Computed values

Cu₄Pb₄SSe₄Te in P1̄ by HSE06 → computed bandgap 0.42 eV
ordered PbTe₀.₅Se₀.₅ in P4mm by r2SCAN → computed bandgap 0.00 eV [measured: PbTe0.5Se0.5 (alloy, Fm-3m): band gap = 0.3 eV (300 K, optical gap)]
YPtMn in Pmma by WC (remark: not the ground state) → computed bandgap 0.00 eV
AuPt5 in C2/m, at 16 GPa by PBEsol → computed bandgap 0.00 eV
Ba2PtNiSe6 in Fm-3m by WC → computed bandgap 0.00 eV
Au₂BaSe₄V in I222, ferromagnetic (001) planes stacked antiferromagnetically by HSE06 (remark: doubtful) → computed bandgap 0.43 eV
C₆H₆N₂O₂Te in P1̄ by HSE06+D3(BJ) → computed bandgap 2.97 eV
As₂OYb₄ in I4/mmm by PBE0 (remark: 4f levels left out) → computed bandgap 2.23 eV